Calculations on WMoSe4 (C2/m, no. 12) with HSEsol yield a computed smallest direct gap of 1.772 eV. In the lab, WMoSe4 (alloy, P63/mmc) shows a smallest direct gap of 1.56 eV (optical absorption at room temperature).

With DFT-PBE, we obtain for W3GeSi5 (Fmm2, no. 42) a volume of 14 Å³/atom.

With DFT-PBEsol, we obtain for the (100) surface plane of HfZrAu4 (C2/m, no. 12) (13.1-Å-thick slab) a mean distance to the nearest neighbour of 2.863 Å, a distance between the film's outermost nuclei of 11.61 Å and a shortest distance between two atoms of 2.819 Å.

With DFT (r2SCAN), we obtain for the V_O (q = 0) defect (site 3 of 6) in Hf3ZrO8 (Pmm2, no. 25) (24-atom cell, μi = μi(pure element)) a formation energy of 6.4 eV.

Calculations on the N_O defect (site 3 of 3) in tungstia (P2_1/c, no. 14) (x_N = 4.17%) with DFT-PBEsol yield a mean distance from the doped site to its 2 nearest neighbours of 1.934 Å.

Calculations on the V_S (q = 0) defect (site 1 of 2) in Hf2S2SeTe (Pm, no. 6) (24-site supercell) with DFT (LDA) yield a density of states within about 0.4 eV of the Fermi level of 0.369 states/eV per atom.

With DFT-PBEsol, we obtain for the (001) surface plane of indium monobismuthide (P4/nmm, no. 129) (14.6-Å-thick slab) a mean distance to the nearest neighbour of 3.067 Å, a distance between the film's outermost nuclei of 13.38 Å and a shortest distance between two atoms of 3.027 Å.

Calculations on the Ge_P defect in TiPBr (P3m1, no. 156) (1 in every 9 substituted) with r²SCAN+rVV10 yield a net spin moment of the cell of 1 μB and a largest spin moment on one atom of 0.194 μB.

Calculations on HfSnS4 (P3m1, no. 156) with DFT (LDA) yield a computed widest gap near the Fermi level of 0.904 eV and a computed gap between filled and empty levels of 0.904 eV.

Calculations on In2GaAl2Sb5 (Imm2) with DFT (r2SCAN) yield a lattice constant a of 4.469 Å, a lattice constant b of 22.38 Å and a lattice constant c of 6.305 Å.

With DFT-PBE, we obtain for the V_Si (q = 0) defect in ZrBeSi (P6_3/mmc, no. 194) (24-site supercell) a computed gap between filled and empty levels of 0.000 eV.

With PET-MAD-S 1.6 (machine-learned potential), we obtain for the (010) surface plane of GeSi4C (Cm, no. 8) (3.6-Å-thick slab) a surface energy of 1.1 J/m2.